DFT results

Compound  Symmetry  System  Functional  Remark  Result  measured
N3TaZn2  Cmc21, no. 36  -  HSE06+D3  -  theoretical VBM–CBM gap 3.58 eV  N3TaZn2 (alloy, P63mc): band gap 2.4 eV (film, UV-Vis absorption)
ε-NTi2  P42/mnm, no. 136  -  r2SCAN+rVV10  -  compression modulus 220 GPa  -
HfO8W2  C2/c, no. 15  -  a search for surface states (r2SCAN)  -  theoretical intrusion of empty surface bands into the bulk gap 0.03 eV; theoretical energy by which filled surface states extend into the bandgap 0.63 eV; theoretical energy range of the band gap covered by surface states 0.66 eV  -
O48Pb15ReTi16  Cm, no. 8  -  DFT (r2SCAN)  -  theoretical VBM–CBM gap 0.00 eV  -
O7Sr3Zr2(001) slab  Fmm2, no. 42  -  DFT (r2SCAN)  -  surface energy per unit area 1.06 J/m²  -
SrAuIn  Pnma  (112) surface  DFT (r2SCAN)  -  surface energy per unit area 0.73 J/m²  -
BeMg3S4  I-42m, no. 121  -  the study of doping limits (r2SCAN, against HSE06's band edges)  -  CBM energy minus n-type Fermi-level pinning energy 0.24 eV; EF − EV at the p-type doping limit 0.51 eV; lesser of the p-type doping limit above EV and the n-type doping limit below EC 0.24 eV  -
Ti3SbN  Cmcm  -  DFT (r2SCAN)  -  ΔEf -1.11 eV per atom  -
Cu16PbS8Se16Si7  Pm, no. 6  -  r2SCANh  -  theoretical fundamental gap including spin–orbit effects 0.59 eV; ρ 5.10 g/cm³; energy relative to competing phases 55 meV/atom  -
FePd8(301) slab  I4/mmm, no. 139  -  DFT (r2SCAN)  on (301), S next to Fe and Pd, H to Pd, at a higher saddle than the lowest, with the bond at 1.64 Å  DFT-r2SCAN transition-state energy for bond cleavage in H2S -0.561 eV  -
AsLaTe(111) slab  Pnma, no. 62  -  HSE06, as a correction to r2SCAN+rVV10  -  HSE06 ionisation potential (IP) 4.21 eV; HSE06 electron affinity 3.78 eV  -
chalcopyrite BCuSe2(110) slab  I-42d, no. 122  -  HSE06, as a correction to r2SCAN+rVV10  -  HSE06 ionisation potential (IP) for the lowest-energy facet 5.37 eV; HSE06 electron affinity 3.01 eV  -